Simulation summary

crystal; space group; system; functional; remark; highest optical phonon frequency at Γ [cm⁻¹]; experiment
trigonal BaPdBiO6; P312; -; DFT (PBEsol); without LO-TO splitting; 592; -
orthorhombic ScIn2Ga2N5; Imm2; -; r2SCAN meta-GGA; without LO-TO splitting; 680; -
orthorhombic tridymite (silicon(IV) oxide); C2221; at p = 4.5 GPa; r2SCAN meta-GGA; without LO-TO splitting; 1278; SiO2 (rutile (stishovite), P42/mnm) at ambient pressure: highest zone-centre phonon = 967 cm⁻¹ (Raman scattering)
trigonal MgYAu2Cd2; P-3m1; (0001) plane strained biaxially by +1.5%; DFT (PBEsol); without LO-TO splitting; 246; -
tetragonal SrMg2ZnGa; I4mm; -; PET-OMAD-S (machine-learned potential); without LO-TO splitting; 238; -
tetragonal tantalum monophosphide (TaP); I41md; uniaxial strain ε = -3.6% along [001]; PET-MAD-S 1.6 (machine-learned potential); without LO-TO splitting; 404; unstrained TaP (I41md): highest zone-centre phonon = 411 cm⁻¹ (single crystal, Raman at room temperature)
triclinic CdGaAlSSe3; P1; (001) plane strained biaxially by -1%; DFT (PBEsol); without LO-TO splitting; 415; -
hexagonal Na3Sr3AsSb2; P-62m; at p = 4.5 GPa; DFT (PBEsol); without LO-TO splitting; 234; -
rhombohedral CaY2GeO6; R-3; -; HSE06 hybrid DFT; without LO-TO splitting; 689; -
stibnite (antimony(III) sulfide); -; (001) plane strained biaxially by +1.5%; rVV10; without LO-TO splitting; 310; -
tetragonal HfTiMnIr; P4mm; -; DFT-LDA; without LO-TO splitting; 339; -
monoclinic ZrPtSSe3; Pm; -; rVV10; without LO-TO splitting; 365; -
Sc4NbV3Si4; I-42m; -; r2SCAN meta-GGA; without LO-TO splitting; 374; -
CuTlTe2; I-42d; -1.5% biaxial strain in the (001) plane; DFT-LDA; without LO-TO splitting; 199; -
tetragonal NaAcPb2Se4; I4/mmm; -; r2SCAN meta-GGA; without LO-TO splitting; 149; -
rhombohedral BaCdSe2O6; R-3; constrained to the BaSrSe2O6 lattice; r2SCAN meta-GGA; without LO-TO splitting; 769; -